{"compound": "BaGeSi", "space_group": "Pmn2_1", "method": "r²SCAN", "volume per atom [Å^3/atom]": 30.1}
{"compound": "Li5Nb5WO18", "space_group": "P1", "method": "r²SCANh", "volume per atom [Å^3/atom]": 11.6}
{"compound": "TaLi3O4", "space_group": "P2/c", "method": "r²SCAN", "volume per atom [Å^3/atom]": 9.3, "measured": "volume = 9.40 Å³/atom (diffraction)"}
{"compound": "Sc2HfSe6", "space_group": "P-31m", "method": "r²SCAN+rVV10", "volume per atom [Å^3/atom]": 24.6}
{"compound": "AlGaRu", "space_group": "Fdd2", "method": "r²SCAN", "volume per atom [Å^3/atom]": 13.8}
{"compound": "SnHg2Se4", "space_group": "P2_12_12_1", "method": "r²SCAN+rVV10", "volume per atom [Å^3/atom]": 28.5, "measured": "SnHg2Se4 (I-4): volume = 27.55 Å³/atom (diffraction)"}
{"compound": "Zr3Ga4O12", "space_group": "P4/nbm", "method": "r²SCAN", "volume per atom [Å^3/atom]": 12.3}
{"compound": "ZrGeTe", "space_group": "P4/nmm", "method": "r²SCAN", "volume per atom [Å^3/atom]": 23.9, "measured": "volume = 21.42 Å³/atom (diffraction)"}
{"compound": "molybdomenite (PbSeO3)", "method": "r²SCAN+rVV10", "volume per atom [Å^3/atom]": 15.5, "measured": "volume = 15.93 Å³/atom (diffraction)"}
{"compound": "Ti2HgCaO6", "space_group": "Cmcm", "method": "r²SCANh", "volume per atom [Å^3/atom]": 11.1}
{"compound": "six-layer hexagonal RuBaO3", "method": "r²SCAN", "volume per atom [Å^3/atom]": 13.4, "measured": "RuBaO3 (R-3m): volume = 13.78 Å³/atom (diffraction)"}
{"compound": "ZrHfCl8", "space_group": "C2", "method": "r²SCAN", "volume per atom [Å^3/atom]": 26.6}
{"compound": "GaInTe2", "space_group": "I-42d", "method": "r²SCAN+rVV10", "volume per atom [Å^3/atom]": 32.4}
{"compound": "Ti4Si2N7", "space_group": "P-3m1", "method": "r²SCAN", "volume per atom [Å^3/atom]": 10.0}
{"compound": "PdNi7", "space_group": "Fm-3m", "method": "r²SCAN", "volume per atom [Å^3/atom]": 11.2}
{"compound": "BiBe2Au4", "space_group": "Cmcm", "method": "r²SCAN", "volume per atom [Å^3/atom]": 17.2}
{"compound": "CuTlO", "space_group": "C2/c", "method": "r²SCAN+U", "volume per atom [Å^3/atom]": 19.8}
{"compound": "Ca2Ge3O8", "space_group": "R-3m", "method": "r²SCAN", "volume per atom [Å^3/atom]": 11.7}
{"compound": "Ta8BaO12", "space_group": "R-3", "method": "r²SCAN", "volume per atom [Å^3/atom]": 12.6}
{"compound": "ZnHgSe2", "space_group": "Pna2_1", "method": "HSE06", "volume per atom [Å^3/atom]": 26.1}
{"compound": "CaBaSi", "space_group": "F-43m", "method": "r²SCAN+rVV10", "volume per atom [Å^3/atom]": 36.7}
{"compound": "VLaO4", "space_group": "P2_1/c", "method": "r²SCAN", "volume per atom [Å^3/atom]": 13.9, "measured": "volume = 13.91 Å³/atom (diffraction)"}
{"compound": "HfTi3N5", "space_group": "C2/m", "method": "r²SCAN", "volume per atom [Å^3/atom]": 10.2}
{"compound": "AlCuSi2As4", "space_group": "Pc", "method": "r²SCAN", "volume per atom [Å^3/atom]": 21.1}